Task: estimate the r²SCAN result for Co1 I1 O6 Sr1 (P312) (remark: without LO-TO splitting).
Answer: highest Γ-point phonon frequency 708 1/cm

Task: estimate the r²SCAN result for Co2 Ga1 Mg3 (P4/mmm) (remark: doubtful: it relaxed to a cell whose proportions differ from the given one's by over 8%; without LO-TO splitting).
Answer: highest Γ-point phonon frequency 271 1/cm

Q: What does r2SCAN+D3(BJ) give for Ag1 H1 S1 (Aem2) (-1.5% biaxial strain in the (100) plane) (remark: doubtful: it relaxed to a cell whose proportions differ from the given one's by over 8%; without LO-TO splitting)?
A: The highest Γ-point phonon frequency is 2427 1/cm.

Q: What does r2SCAN+D3(BJ) give for Cd6 S5 Te1 (Cm) (remark: without LO-TO splitting)?
A: The highest Γ-point phonon frequency is 318 1/cm.

Task: estimate the r²SCAN result for Au2 Mg1 Y1 (Fm-3m) (remark: without LO-TO splitting).
Answer: highest Γ-point phonon frequency 209 1/cm

Task: estimate the r2SCAN+D3(BJ) result for Cl5 Ga1 H2 (P1) (remark: without LO-TO splitting).
Answer: highest Γ-point phonon frequency 2764 1/cm

Task: estimate the SG4 result for N3 Rb1 (R-3m) (remark: without LO-TO splitting).
Answer: highest Γ-point phonon frequency 2198 1/cm
Experiment gives N3 Rb1 (I4/mcm) a highest zone-centre phonon of 2008 cm⁻¹ (infrared).

Q: What does PET-OMAD-S (machine-learned potential) give for Ag2 S3 Se1 Si1 Sr1 (P1) (on the lattice of BaAg2SiS3Se) (remark: without LO-TO splitting)?
A: The highest Γ-point phonon frequency is 490 1/cm.

Task: estimate the Stillinger-Weber (force field) result for Hg6 S1 Se2 Te3 (P3m1) (remark: without LO-TO splitting).
Answer: highest Γ-point phonon frequency 322 1/cm

Q: What does MACE-MPA-0 (machine-learned potential) give for Mn1 Ru2 V1 (P4/mmm) (remark: without LO-TO splitting)?
A: The highest Γ-point phonon frequency is 243 1/cm.

Task: estimate the r²SCAN result for VPdGeSi (Pmn21) (remark: without LO-TO splitting).
Answer: highest Γ-point phonon frequency 382 1/cm

Task: estimate the GGA-PBEsol result for high-pressure hexagonal Li2CO3 (remark: without LO-TO splitting).
Answer: highest Γ-point phonon frequency 1412 1/cm
Experimentally, Li2CO3 (C2/c) has a highest zone-centre phonon of 1468 cm⁻¹ (powder, ATR infrared spectroscopy).

Q: What does optB86b-vdW give for Cd1 Ir1 Ni1 Zr1 (F-43m) (remark: without LO-TO splitting)?
A: The highest Γ-point phonon frequency is 190 1/cm.

Q: What does GGA-PBEsol give for W2Si3C5 (R3m) (remark: without LO-TO splitting)?
A: The highest Γ-point phonon frequency is 835 1/cm.

Q: What does GGA-PBEsol give for Ba1 Br1 Ca1 P1 (R-3m) (remark: without LO-TO splitting)?
A: The highest Γ-point phonon frequency is 257 1/cm.

Q: What does HSE06+D3(BJ) give for ordered Al0.5Ga0.5Se (Cm) (remark: without LO-TO splitting)?
A: The highest Γ-point phonon frequency is 427 1/cm.